First-principles data

| crystal | space group | system | method | remark | result | lab value |
|---|---|---|---|---|---|---|
| TaCo4Al3 | I4/mmm | Zn substituting for Al (site 2 of 2), 1 in 12 | HSE06 | doubtful: it includes the strain energy of another functional's geometry | substitution energy E_sub 1.5 eV | - |
| Ti7Nb3 | - | slab model of the (100) surface, approximately 13 Å thick, indexed in the ordered unit cell, with Zr on the outermost Ti sites | PBEsol | - | mean NN distance 2.681 Å; out-of-plane distance between the outermost atoms 11.89 Å; distance from a substituted site to the nearest host atom in the film 2.788 Å | - |
| Au5Cu4Ga2 | C2/m | (001) surface, 9.6 Å film | optB88-vdW | - | DOS near E_F (about ±0.2 eV) 0.329 states/eV per atom | - |
| Ga5N2P2As(100) slab | Imm2, No. 44 | 7.3 Å thick film | r2SCAN+SOC | doubtful: it includes the strain energy of another functional's geometry | surface energy 0.9 J m-2 | - |
| Li2ZnSnS4 | Pc | - | B1WC | - | calculated max. energy gap near E_F 3.379 eV; calculated highest occupied to lowest unoccupied eigenvalue gap 3.379 eV | band gap 2.87 eV (powder, diffuse reflectance) |
| C3Se2Cl4 | P21/m, No. 11 | - | r2SCAN+D3(BJ) | - | lattice parameter along the a axis 5.364 Å; unit-cell edge length b 8.590 Å; c-axis lattice parameter 8.386 Å | - |
| CsK2Br3 | P-3m1, No. 164 | S_Br defect (next to 6 K), 1/12 substitution | PET-OMat-S (machine-learned potential) | - | substitution energy E_sub 2.9 eV | - |
| UCuSb | P63/mmc | - | PBEsol | - | DOS near E_F (about ±0.4 eV) 1.506 states/eV per atom; electron spin polarization in an energy window around E_F 31.39 %; maximum site-projected spin moment 1.943 Bohr magnetons | - |
| Ir2Ni8Zn | C2/m | Pt substituting for Ir, 1 in 6 | BEEF-vdW | doubtful: it includes the strain energy of another functional's geometry | substitution energy E_sub -0.1 eV | - |
| tetragonal spinel MnV2O4 | I41/amd, No. 141 | In_Mn defect, 1/4 substitution | MGGAC | not the ground state | DOS near E_F (about ±0.4 eV) 0.322 states/eV per atom; electron spin polarization in an energy window around E_F 100 %; total magnetic moment per cell 32.01 Bohr magnetons; maximum site-projected spin moment 4.483 Bohr magnetons | - |
| MgSc2Ni | P4/mmm, No. 123 | - | r2SCAN | - | DOS near E_F (about ±0.2 eV) 0.699 states/eV per atom; average Fermi velocity 3.776 10⁵ m/s | - |
| Ca2AuZn2As3 | P63/mmc | Sb substituting for As (3-fold site), 1 in 18 | PBEsol+D3(BJ) | doubtful: it includes the strain energy of another functional's geometry | substitution energy E_sub 0.8 eV | - |
| Zr3NbPd2 | - | slab model of the (110) surface, ~10 Å thick ({110} of the parent cubic lattice) | MS-B86bl | - | DOS near E_F (about ±0.2 eV) 1.256 states/eV per atom | - |
| La2Sn2O7 | Fd-3m | Pr substituting for La, 1 in 8 | HISS | doubtful | calculated max. energy gap near E_F 4.833 eV | undoped La2Sn2O7 (cubic, Fd-3m): optical gap 3.93 eV (hydrothermal powder, 13 nm crystallites, from absorption edge, UV-vis diffuse reflectance) |
| PtNi2Ag3O6 | C2/m, No. 12 | V_O^0 defect (site 1 of 2), 36 atoms per supercell | PBEsol+DMFT | - | largest long-lived d-shell local moment in the paramagnetic state 1.828 Bohr magnetons; largest unscreened (instantaneous) d-shell local moment 1.876 Bohr magnetons | - |
| AgCu4 | I4/mmm, No. 139 | - | r2SCAN+D4 | - | ΔE_f 0.1 eV per atom | - |